First-principles data

* InGaSbAs (I212121): DFT-PBE volume 29.7 Å³/atom
* TaNb3Co8 (R3m), biaxial ε∥ = -1%, (0001) plane: PET-OMat-S (machine-learned potential) volume 12.5 Å³/atom
* rutile SnO2 (P42/mnm), biaxial ε∥ = -1%, (001) plane: rigid-ion Morse (force field) volume 11.8 Å³/atom [measured: unstrained SnO2 (P42/mnm): volume 11.92 Å³/atom (diffraction)]
* CdV2O6 (Fm-3m), at a pressure of 5 GPa: MACE-MPA-0 (machine-learned potential) volume 11.5 Å³/atom [measured: CdV2O6 (C2/m) at ambient pressure: volume 12.01 Å³/atom (diffraction)]
* SiGe (Pmma), biaxial ε∥ = -2.4%, (100) plane: PW91 volume 21.3 Å³/atom
* Sm2NiAlO6 (P4/mmm), at a pressure of 4.5 GPa: PET-OMat-S (machine-learned potential) volume 10.5 Å³/atom
* Hf2WMo3N6 (P3m1), -2.25% biaxial strain in the (0001) plane: DFT-PBEsol volume 10.0 Å³/atom
* TaWO4 (P-421m), +1.5% [100] uniaxial strain: DFT-PBEsol volume 11.4 Å³/atom
* Cs2AgBiBr6 (I4/mmm): DFT-PBE volume 37.9 Å³/atom
* SnSi3O8 (Cmmm): DFT-PBE volume 9.1 Å³/atom
* Ti3Ta2Rh4Cu (P4mm): MACE-MPA-0 (machine-learned potential) volume 15.2 Å³/atom
* Ba6VMn3O14 (Amm2): PBE+U volume 14.3 Å³/atom